Simulation summary

[LDA] Ca3Cl3P perovskite: Poisson's ratio (Hill average) = 0.238, longitudinal speed of sound in a polycrystal = 6.042 km/s, transverse speed of sound in a polycrystal = 3.541 km/s, elastic Debye temperature = 403.6 K
[PBEsol] indium phosphide, [001] axis strained uniaxially by -1.5%: bulk modulus = 68 GPa; vs experiment: unstrained InP (zincblende, F-43m): bulk modulus = 72.3 GPa (300 K, derived from measured elastic stiffnesses)
[PBE] D022 VAl3 (I4/mmm), +1% biaxial strain in the (001) plane: mean Fermi velocity = 2.130 10⁵ m/s
[PET-OMAD-S (machine-learned potential)] GeHf3 (Pm-3n): formation energy = -0.30 eV per atom
[PET-OMAD-S (machine-learned potential)] 2H-CuInO2 (P63/mmc) (remark: without LO-TO splitting): highest zone-center phonon = 705 cm⁻¹; vs experiment: CuInO2 (3-layer polytype, R-3m): highest zone-centre phonon = 678 cm⁻¹ (powder, Raman)
[PET-OMAD-S (machine-learned potential)] HgK4P2 (R-3m): mean lattice thermal conductivity at 300 K = 0.927 W/(m K), lattice thermal conductivity across the c axis at 300 K = 0.896 W/(m K), lattice thermal conductivity along the c axis at 300 K = 0.991 W/(m K), mean lattice thermal conductivity at 300 K with a single isotope of each element = 0.929 W/(m K)
[PBEsol] Hg2La (P6/mmm): elastic Debye temperature = 178.8 K
[PBEsol] SeSr4Te3 (Pm-3m): density = 4.857 g/cm³, mean distance to the nearest neighbour = 3.262 Å, lattice constant a = 6.524 Å, mean distance from Se to its 6 nearest neighbours = 3.262 Å, mean distance from Te to its 6 nearest neighbours = 3.262 Å